Calculated properties

compound	symmetry	system	observed	method	remark	result
BaAg2S2	P-3m1, trigonal	element: Ag, temperature: 600, vacancies: 0	-	PET-MAD corrected by r2SCAN+rVV10, by classical dynamics	-	Ag diffusion activation energy E_a (pristine crystal, MD with a DFT-corrected MLIP) 0.23 eV
LiAgO2	Cmme	-	-	r2SCAN	-	high-frequency dielectric constant ε_∞ (r2SCAN) 6.74
gallium orthoarsenate	Cmmm, orthorhombic	-	-	r2SCAN	-	calculated bandgap 1.58 eV
CeRh2In	Fm-3m	-	-	PBE	-	net magnetic moment μ 0.10 μ_B/atom
gallium antimonate	P-42_1m, tetragonal	-	-	r2SCAN+rVV10	-	formation energy from the elements -1.87 eV atom⁻¹
KBePS4(100) slab	I-4, tetragonal	-	-	r2SCAN+rVV10	-	E_vac − E_VBM 6.08 eV
Mg3Rh8Tl4Sn3	P4/mmm, tetragonal	-	-	r2SCAN, from the Fermi surface	-	mean intraband plasma frequency 3.67 eV
anti-CdCl2-type caesium oxide	-	gap: HSE06, wavelength: 589, thickness: 500	-	PBE with spin-orbit coupling, by independent particles and with the shift to HSE06's gap	-	high-frequency dielectric constant in the independent-particle approximation with spin-orbit coupling 4.24
TiC metal gate on 2.1 nm HfO2 over a 0.7 nm SiO2 interfacial layer (3 O-plane and 4 contact-plane sites vacant, 3 N and 1 O incorporated in the second plane)	-	-	-	PBEsol interface line-up with HSE06 oxide band edges	-	effective workfunction 4.01 eV
2e15 cm-3 doped 2H-GaN of thickness 20 µm	-	-	-	VASP (PBE)	-	breakdown voltage (BV) 2610 V; E_crit 1.69 MV/cm; base-10 logarithm of the tunnel current density at breakdown -3.33 A/cm²; hole impact-ionization threshold E_th 3.05 eV
Na3Sc(BO3)2	P21/c	-	volume 11.13 Å³/atom (153 K, diffraction)	r2SCAN	-	volume per atom 11.0 Å^3/atom
MoS2: monolayer MoS2 with 1 Ni and 3 O added, structure 9720d1	-	-	-	our DFT code (PBEsol)	-	energy change from the start 1.36 eV
KBaBN2	Cmcm, orthorhombic	-	-	PBE	-	volume per atom 19.3 Å^3/atom
magnesium pyrovanadate	C2/m, monoclinic	-	Mg2V2O7 (P-1): volume 12.13 Å³/atom (diffraction)	r2SCAN+rVV10	-	volume per atom 11.9 Å^3/atom
Ba3Y2O5Se	Pmm2, orthorhombic	-	-	HSE06	-	calculated bandgap 3.74 eV
rhombohedral sodium azide	-	-	density 1.846 g/cm³ (F5_1, trigonal)	r2SCAN+rVV10	-	crystal density 1.93 g/cm³; formation energy ΔE_cp relative to the most competing phases -12 meV per atom; cohesive energy 4.05 eV atom⁻¹
Ti3SnB	Pm-3m	-	-	r2SCAN+rVV10	-	volume per atom 15.8 Å^3/atom
Ca4GeSbF	I4mm	-	-	r2SCAN	-	volume per atom 25.5 Å^3/atom
TaNb4Te2S2	Cm	-	-	r2SCAN	-	formation energy from the elements -0.69 eV atom⁻¹
CsInSiF6	F-43m	-	-	HSE06	-	calculated bandgap 5.97 eV
YPtSb	Pnma	-	-	r2SCAN	-	crystal density 10.24 g/cm³; cohesive energy 5.31 eV atom⁻¹; N(E_F) 0.246 per eV per atom
TlScTe2(0001) slab	R-3m, rhombohedral	a different cut	-	r2SCAN+rVV10	may be polar	surface energy 0.68 J/m^2
HfO2:La,Sr with a 3-fold V_O beside both dopants (Δμ(O) = −2 eV)	-	-	-	HSE06	-	thermal trap depth of the first electron 1.15 eV; relaxation energy (1st e⁻) 0.956 eV; BE 3.03 eV
BaO2	Pnma	-	-	r2SCAN	-	calculated min. direct gap 4.07 eV
Na4ZnBeO4	I222, orthorhombic	-	-	r2SCAN	-	formation energy from the elements -1.77 eV atom⁻¹
ZrAu2Hg(110) slab	Fm-3m, cubic	-	-	r2SCAN	-	work function φ 4.47 eV
Ba2CaF6	P-3, trigonal	-	-	r2SCAN+rVV10	-	volume per atom 16.1 Å^3/atom
SrAlB3O7	Cmme	ion: Cu, by: interstitial, directions: 1	-	r2SCAN (on a learned potential's structures, which DFT didn't relax again where its forces were small, with any size correction from that potential's own relaxations)	-	Cu interstitial migration barrier 0.86 eV
β-Ti6Sn5	-	-	-	r2SCAN+rVV10	-	crystal density 6.97 g/cm³; formation energy ΔE_cp relative to the most competing phases -16 meV per atom; cohesive energy 4.70 eV atom⁻¹; N(E_F) 0.65 per eV per atom
SrVO3(OH)	P1	-	-	r2SCAN	-	net magnetic moment μ 0.00 μ_B/atom
HfBrCl	P3m1	-	-	r2SCAN+rVV10	-	crystal density 7.27 g/cm³; formation energy ΔE_cp relative to the most competing phases 51 meV per atom; cohesive energy 4.75 eV atom⁻¹
scandium thiophosphate	C2/m, monoclinic	-	-	HSE06	-	calculated min. direct gap 2.52 eV